First-principles data

Mn2CoIrSi2 (Pmc21) was studied in PET-OMat-S (machine-learned potential), where its transverse speed of sound in a polycrystal equals 2.868 km/s and its elastic Debye temperature equals 405.5 K. Within DFT (PBEsol), the (110) surface of quaternary Heusler VFeCoAl (F-43m) (4.0 Å film) is found to have a mean distance to the nearest neighbour of 2.278 Å, a distance between the film's outermost nuclei of 2.450 Å and a shortest distance between two atoms of 2.190 Å. Within vdW-DF-C09, ordered SrZr0.5Ti0.5O3(100) (I4/m) (5.7 Å thick layer) is found to have an electron affinity of 1.68 eV. Within DFT (LDA), an atomically thin sheet of YCl (yttrium monochloride) (R-3m) (2-layer) is found to have a work function of 4.90 eV. AlNb2C MAX phase (P6_3/mmc) was studied in MS2, where its density of states within about 0.4 eV of the Fermi level equals 0.350 states/eV per atom. The (110) surface of rock-salt TiN (Fm-3m) (9.0 Å film) was studied in PET-OMAD-S (machine-learned potential), where its surface energy equals 3.02 J/m². Within HSE06@PBE, the (100) face of stishovite (silicon dioxide) (P4_2/mnm) (6.3 Å thick layer) is found to have a calculated band gap of 6.61 eV. Experiment gives bulk SiO2 (P42/mnm) an optical gap of 8.75 eV (single crystal, 290 K, optical absorption threshold). Within DFT (PBEsol), the (001) face of LiNiO2 (lithium nickelate) (I4_1/amd) (8.3 Å thick layer) is found to have a density of states within about 0.2 eV of the Fermi level of 0.496 states/eV per atom.